Simulation summary

CaLaTa2O6 in #225 by MACE-MPA-0 (machine-learned potential) => formation energy -2.91 eV per atom
W3VS7Se in P3m1 by rev-vdW-DF2 => density of states within about 0.4 eV of the Fermi level 0.177 states/eV per atom, spin polarisation near the Fermi level -16.74 %, largest spin moment on one atom 0.662 μB
In4Al2N5P in #8, (001) plane strained biaxially by +3.6% by DFT (PBEsol) => density of states within about 0.4 eV of the Fermi level 0.056 states/eV per atom, energy relative to the unstrained cell 27.65 meV/atom, mean in-plane stress, positive in tension 7.944 GPa
VNbO4 in I-4m2, spins ferromagnetic by MS2 => formation energy -2.58 eV per atom
Pb2SnSeTe2 in #44, (010) plane strained biaxially by +1.6% by DFT (r2SCAN) => energy relative to the unstrained cell 3.959 meV/atom, mean in-plane stress, positive in tension 1.166 GPa
Hf5C2N3 in R-3m by PET-MAD-S 1.6 (machine-learned potential) => volume 12.0 Å³ per atom
Ru4PdNi3Si4 in Pm, +1% uniaxial strain along [010] by DFT-LDA => density of states within about 0.4 eV of the Fermi level 0.737 states/eV per atom
Y2ScInN4 in I4/mmm by PET-OMat-S+D3(BJ) (machine-learned potential) => volume 13.3 Å³ per atom
SnGeSeTe in #160, +3% [0001] uniaxial strain, lateral dimensions fixed by DFT-LDA => lowest optical phonon at the zone centre (negative if imaginary) 65.31 cm⁻¹
Ta2WC3 in C2/m, at 5 GPa by PET-MAD-S 1.6 (machine-learned potential) => volume 10.7 Å³ per atom
NiCoO2 in #166, (0001) plane strained biaxially by +2.25% by MACE-MPA-0 (machine-learned potential) => energy relative to the unstrained cell 6.256 meV/atom, mean in-plane stress, positive in tension 3.689 GPa
FePtNi in #156, (11-20) plane strained biaxially by +0.8% by EAM (force field) => energy relative to the unstrained cell 1.182 meV/atom, mean in-plane stress, positive in tension 1.940 GPa
MoHfS4 in #65 by DFT (r2SCAN) => formation energy -1.03 eV per atom
NiAuSn8 in #21 by DFT-LDA => lattice constant a 6.336 Å, lattice constant b 11.34 Å, lattice constant c 6.365 Å, density 8.753 g/cm³, mean distance to the nearest neighbour 2.687 Å, shortest distance from Ni to its first shell of neighbours 2.668 Å
eta2-AlCu, (001) plane strained biaxially by +1% by r2SCAN+D4 => density of states within about 0.2 eV of the Fermi level 0.192 states/eV per atom
InCuH2O2 in #115, at p = 4 GPa by r2SCAN+rVV10 (remark: doubtful) => density of states within about 0.2 eV of the Fermi level 0.077 states/eV per atom
GaAlSb2 in #160 by PBE0@PBE (remark: doubtful: the k-mesh, or the interpolation on it, may be too coarse) => theoretical smallest direct gap 1.494 eV
AuCrTe2 in #164 by PET-OMat-S (machine-learned potential) => volume 23.7 Å³ per atom
In6As5N in #157 by PET-OMat-S+D3(BJ) (machine-learned potential) => shear modulus (Hill average) 25.43 GPa, Young's modulus (Hill average) 66.81 GPa, elastic constant C11 95.66 GPa, elastic constant C12 46.59 GPa, elastic constant C13 34.29 GPa, elastic constant C33 117.2 GPa
MgPd6Au in #123 by DFT (PBE) => density of states within about 0.2 eV of the Fermi level 1.020 states/eV per atom
YN in #225, keeping the ScN lattice by DFT (PBE) => shear modulus (Hill average) 188.0 GPa, Young's modulus (Hill average) 487.1 GPa, elastic constant C11 856.8 GPa, elastic constant C12 167.2 GPa, elastic constant C44 122.2 GPa, Poisson's ratio (Hill average) 0.296
Al2PSb in #115, uniaxially strained by +2.4% along [100] by PBE+D3 => volume 25.0 Å³ per atom
Fe in #139 by MEAM (force field) (remark: doubtful) => volume 11.8 Å³ per atom; vs experiment: Fe (Im-3m): volume = 11.77 Å³/atom (300 K, diffraction)
Cs2PbCl3I3 in R3m by SevenNet-l3i5+D3(BJ) (machine-learned potential) => elastic constant C44 3.86 GPa